Q: What does SevenNet-l3i5 (machine-learned potential) give for KZn2BO3Cl2 in R32 (-0.75% biaxial strain in the (0001) plane)?
A: The mean atomic volume is 21.6 Å³/atom.

Task: estimate the TASK result for InLiNa2Br2Cl4 in P1, no. 1 (-1.6% uniaxial deformation along [100]).
Answer: calculated band gap 4.89 eV

Q: What does HSE12 give for RhTa in P4/mmm, no. 123 (constrained to the VRh lattice) (remark: without LO-TO splitting)?
A: The highest optical phonon frequency at Γ is 291 cm-1.

Q: What does GGA-PBEsol give for ordered Cd0.5Zn0.5Sn0.5Ge0.5Se2 in Pm, no. 6?
A: The electron effective mass m* is 0.21 m0.

Q: What does r2SCAN meta-GGA give for La4Ca2Ge2ON in I4/mmm, no. 139?
A: The formation energy from the elements is -1.32 eV/atom.

Task: estimate the AM05 result for La2CaTe3 in P-3m1, no. 164.
Answer: softest optical mode frequency at q = 0 (negative if unstable) 75.41 cm-1

Q: What does r²SCAN+rVV10 give for GaNi3CuZr in R3m, no. 160?
A: The mean atomic volume is 12.8 Å³/atom.

Task: estimate the optB88-vdW result for BiLiCs2Cl6 in Fm-3m, no. 225.
Answer: calculated band gap 3.54 eV

Q: What does DFT-LDA give for AlAgScLi in F-43m, no. 216?
A: The bulk modulus is 90 GPa.

Q: What does GGA-PBEsol give for SnSi13 in R3m, no. 160 (constrained to the GeSi13 lattice)?
A: The N(E) within ~0.4 eV of EF is 0.093 states/eV per atom.

Task: estimate the SevenNet-0 (machine-learned potential) result for ZnPt3Nb2 in P4/mmm, no. 123.
Answer: max. Γ phonon freq. (computed cell) 187.5 cm-1

Q: What does r2SCAN meta-GGA give for Pt2AgAu in P2/m?
A: The softest optical mode frequency at q = 0 (negative if unstable) is 66.32 cm-1.

Q: What does PET-OMat-S (machine-learned potential) give for ordered Hg0.5Zn0.5Se in Pmc2_1, no. 26?
A: The softest optical mode frequency at q = 0 (negative if unstable) is 22.71 cm-1, the lattice thermal conductivity at 300 K, averaged over x, y and z is 1.205 W/m·K and the isotopically pure lattice thermal conductivity κ_pure at 300 K, averaged over x, y and z is 1.212 W/m·K.

Task: estimate the HSE06 hybrid DFT result for ordered Al2SnTe0.5S0.5 in I-4, no. 82.
Answer: calculated minimum direct band gap 1.419 eV

Task: estimate the GGA-PBEsol result for Al5P4As in I-4m2.
Answer: stiffness matrix element C13 63.80 GPa, stiffness matrix element C33 123.3 GPa, stiffness matrix element C44 57.57 GPa, Hill-averaged Poisson ratio 0.275, Vickers hardness (empirical model) 6.702 GPa and polycrystalline longitudinal elastic wave velocity vl 7.347 km/s

Task: estimate the r2SCAN meta-GGA result for BiRuLaO6 in P312, no. 149.
Answer: total magnetic moment per atom 0.22 μB per atom

Q: What does PET-MAD-S 1.6 (machine-learned potential) give for Ba4N2FBr in R-3m, no. 166?
A: The formation energy from the elements is -1.77 eV/atom.

Task: estimate the GGA-PBEsol result for AlAgTe2O8 in C2/m, no. 12.
Answer: mean atomic volume 14.4 Å³/atom

Task: estimate the GGA-PBEsol result for Cu3Mg5 in Cmmm, no. 65 (constrained to the Mg5Au3 lattice).
Answer: N(E) within ~0.2 eV of EF 0.315 states/eV per atom

Task: estimate the HSE06 hybrid DFT result for InNdOSe2 in P4/nmm, no. 129.
Answer: calculated band gap 0.00 eV

Task: estimate the r2SCAN meta-GGA result for AlGa2AgY in I-4m2, no. 119.
Answer: N(E) within ~0.2 eV of EF 0.195 states/eV per atom, G_VRH 56.39 GPa, isotropic Young's modulus in the Voigt–Reuss–Hill (VRH) scheme 140.1 GPa, stiffness matrix element C11 156.4 GPa, stiffness matrix element C12 48.51 GPa and stiffness matrix element C13 56.12 GPa

Task: estimate the SevenNet-0 (machine-learned potential) result for MgRbN3O6 in R3, no. 146.
Answer: G_VRH 11.55 GPa, isotropic Young's modulus in the Voigt–Reuss–Hill (VRH) scheme 29.90 GPa, stiffness matrix element C11 39.17 GPa, stiffness matrix element C12 16.90 GPa, stiffness matrix element C13 16.33 GPa and stiffness matrix element C33 40.26 GPa

Task: estimate the DFT-LDA result for GeNb3C3Sn in Pmm2, no. 25 (ε_biax = +1.5% in the (001) plane, all other strains zero).
Answer: N(E) within ~0.2 eV of EF 0.509 states/eV per atom

Q: What does HSE06 hybrid DFT give for NbAlO4 in I4_1md, no. 109 (sheared by +0.75% between the [001] and [100] axes)?
A: The average nearest-neighbor distance is 1.888 angstrom, the d_min(Nb–first shell) is 1.902 angstrom and the maximum distance from Nb to its first-shell neighbors is 2.062 angstrom.

Task: estimate the GGA-PBEsol result for RbBa2TaO5 in Immm (+0.8% biaxial strain in the (010) plane).
Answer: mean atomic volume 17.6 Å³/atom

Task: estimate the r2SCAN meta-GGA result for Al4NiCuRh6 in I4/mmm, no. 139.
Answer: calculated band gap 0.00 eV

Q: What does PET-OMat-S (machine-learned potential) give for Ga3RuLi2 in R-3m, no. 166?
A: The max. Γ phonon freq. (computed cell) is 347.3 cm-1.

Task: estimate the evGW0@r²SCAN result for InAgTe2 in I-42m, no. 121 (ε_biax = +1% in the (110) plane, all other strains zero).
Answer: calculated band gap 1.89 eV
As measured, unstrained InAgTe2 (I-42d) has a band gap of 0.96 eV.

Task: estimate the HSE06 hybrid DFT result for Co2PtSc in P4/mmm, no. 123 (at 10 GPa).
Answer: N(E) within ~0.2 eV of EF 0.238 states/eV per atom, spin polarization near the Fermi level -47.35 % and largest atomic spin magnetic moment 1.776 Bohr magnetons

Task: estimate the SevenNet-l3i5 (machine-learned potential) result for BiGaMg2O6 in R3, no. 146 (ε_biax = -4.5% in the (10-10) plane, all other strains zero).
Answer: E_strain 53.98 meV atom⁻¹ and direction-averaged in-plane stress σip (positive for tension) -18.66 GPa

Q: What does r2SCAN meta-GGA give for TaScB4 in P6/mmm, no. 191?
A: The ab-plane electron-phonon resistivity at 300 K is 6.459 uOhm cm, the phonon-limited electrical resistivity ρc at 300 K is 11.11 uOhm cm, the λe-ph is 0.183 and the electron mean free path at 300 K is 27.35 nm.

Task: estimate the GGA-PBEsol result for GaCr2C in C2/m, no. 12 (remark: doubtful: it relaxed to a cell whose proportions differ from the given one's by over 8%).
Answer: polycrystalline longitudinal elastic wave velocity vl 6.389 km/s, aggregate shear-wave velocity VS 3.282 km/s and Debye temperature from elastic constants 492.7 K